HSE06 predicts that Ca6Zr7Tc(BO3)14 [R-3] has a calculated energy band gap of 1.78 eV.
r²SCAN+rVV10 predicts that ordered Hg<sub>0.5</sub>Cd<sub>0.25</sub>Zn<sub>0.25</sub>Te(001) surface [I-42m] has an E<sub>surf</sub> of 0.26 J m⁻².
optB88-vdW gives Bi<sub>11</sub>Ni<sub>6</sub>Co<sub>2</sub>Zr<sub>2</sub>Er<sub>9</sub> [C2] a cell volume per atom of 23.6 Å³/atom.
r2SCAN gives Hf15Re9Ir8 [F-43m] a maximum magnetic moment on an individual atom of 0.65 Bohr magnetons, a magnetisation μ<sub>0M</sub> of 0.03 T, an absolute DOS spin polarization at E<sub>F</sub> of 17 % and an energy gain of the FM state over the most stable alternative spin configuration of 26 meV per magnetic atom.
r2SCAN predicts that ordered Hf<sub>2.5</sub>Zr<sub>0.5</sub>S<sub>4</sub> [Pm] has a net magnetic moment μ of 0.00 Bohr magnetons per atom.
r2SCAN predicts that CdKAs [P4/nmm] has an elastic shear modulus of 17 GPa and an E of 44 GPa.
r2SCAN gives Pt<sub>5</sub>HgBa<sub>12</sub>O<sub>18</sub>(110) surface [P-1] an E<sub>surf</sub> of 0.72 J m⁻².
r2SCAN predicts that IrSc<sub>3</sub>O<sub>6</sub> [R-3] has a net magnetic moment μ of 0.00 Bohr magnetons per atom.
HSE06 predicts that BaLiP [P6<sub>3</sub>/mmc] has a calculated energy band gap of 1.68 eV.
r2SCAN predicts that Mo<sub>2</sub>Cr<sub>3</sub>O<sub>12</sub> [Pbcn] has a density ρ of 4.16 g/cc, an energy relative to competing phases of 43 meV per atom and an E<sub>coh</sub> per atom of 5.37 eV per atom.
r2SCAN predicts that a neutral vacancy on the Sr sublattice in Ce<sub>2</sub>SrO<sub>4</sub> [I-42d] has a M<sub>tot</sub>(with vacancy) − M<sub>tot</sub>(pristine) of -2 Bohr magnetons.
r²SCAN+U gives Ga<sub>4</sub>Ni<sub>6</sub>Mg<sub>9</sub>O<sub>21</sub> [P-1] (remark: the magnetic order is undecided) a maximum magnetic moment on an individual atom of 1.67 Bohr magnetons, a magnetisation μ<sub>0M</sub> of 0.12 T and an energy gain of the FM state over the most stable alternative spin configuration of -22 meV per magnetic atom.
r²SCAN+rVV10 predicts that Ga<sub>2</sub>ZnGeAs<sub>4</sub> [I-4] has a bulk modulus K of 74 GPa.
r2SCAN predicts that Ga<sub>7</sub>Zn<sub>2</sub>Ni<sub>9</sub> [Cmmm] has a net magnetic moment μ of 0.00 Bohr magnetons per atom.
In the lab, ZrP2 (Pnma) shows a volume of 16.69 Å³/atom (diffraction). r2SCAN predicts that ZrP<sub>2</sub> [I4/mcm] has a cell volume per atom of 17.5 Å³/atom.
r²SCAN+rVV10 gives TlTe2 [Pnnm] a density ρ of 6.97 g/cc, an energy relative to competing phases of 110 meV per atom, an E<sub>coh</sub> per atom of 2.53 eV per atom and a DOS(E<sub>F</sub>) of 0.35 per eV per atom.
r2SCAN predicts that Cd<sub>2</sub>O<sub>4</sub>C [Pnma] has a density ρ of 5.52 g/cc, an energy relative to competing phases of 70 meV per atom and an E<sub>coh</sub> per atom of 4.38 eV per atom.
r2SCAN gives Ca5Si2Sb [I4/mcm] a density ρ of 2.83 g/cc, an energy relative to competing phases of -31 meV per atom, an E<sub>coh</sub> per atom of 3.60 eV per atom and a DOS(E<sub>F</sub>) of 0.07 per eV per atom.
r2SCAN predicts that Al3MgLaC2N2 [C2/m] has a density ρ of 4.34 g/cc.
r2SCAN gives YB<sub>3</sub>O<sub>6</sub>(001) surface [P2<sub>1</sub>/c] an ionization potential (IP) of 6.75 eV.
r2SCAN gives a neutral vacancy on the Al sublattice in ordered AlAs<sub>0.5</sub>P<sub>0.5</sub> [P-4m2] (aluminum-rich environment) a defect formation energy of 4.96 eV.
r2SCAN predicts that SnAu<sub>4</sub>Pd<sub>5</sub>(131) surface [Cmmm] has a workfunction of 4.89 eV.
HSE06 gives BiSbF7 [P1] a formation energy from the elements of -2.41 eV per atom.
r²SCAN+rVV10 predicts that Ir<sub>2</sub>Os(113) surface [P4/mmm] has an E<sub>surf</sub> of 3.10 J m⁻².
r²SCAN+rVV10 gives Al<sub>3</sub>AsS<sub>3</sub> [P3m1] a bulk modulus K of 55 GPa.
r²SCAN+rVV10 predicts that In2Ta3HS6 [P-3c1] has a density ρ of 6.59 g/cc, an E<sub>coh</sub> per atom of 5.23 eV per atom and a DOS(E<sub>F</sub>) of 0.126 per eV per atom.
HSE06 predicts that Hf<sub>2</sub>PtSr<sub>3</sub>O<sub>9</sub> [P2<sub>1</sub>/c] has a calculated lowest direct bandgap of 3.77 eV.
the study of a defect in HSE06 (on r²SCAN's structures) predicts that the H interstitial in Sn<sub>11</sub>HfCa<sub>18</sub>O<sub>42</sub> [P1] has a H<sub>i</sub> donor depth below the CBM, calculated with the HSE06 hybrid functional of 0.32 eV, an acceptor transition level of the defect above the valence band maximum (HSE06) of 4.27 eV and a distance of the deepest charge transition level from the closer band edge, calculated with HSE06 of 0.32 eV.
r2SCAN predicts that YScO2(O2) [P21/m] has a density ρ of 4.66 g/cc, an energy relative to competing phases of 74 meV per atom and an E<sub>coh</sub> per atom of 6.39 eV per atom.
r2SCAN predicts that the (100) surface of LaAlBr6 [Pnna] has an E<sub>surf</sub> of 0.08 J m⁻².
the study of adsorption in HSE06 (starting from r²SCAN's structures) gives TaCuO<sub>3</sub>(0001) surface [R-3] (slab: large) an adsorption energy E<sub>ads</sub> of CO calculated with the HSE06 hybrid functional of -1.02 eV.
HSE06 predicts that Mo<sub>3</sub>Ba<sub>4</sub>Se<sub>7</sub> [Fm-3m] has a calculated lowest direct bandgap of 1.52 eV and a calculated energy gap including spin-orbit interaction of 1.48 eV.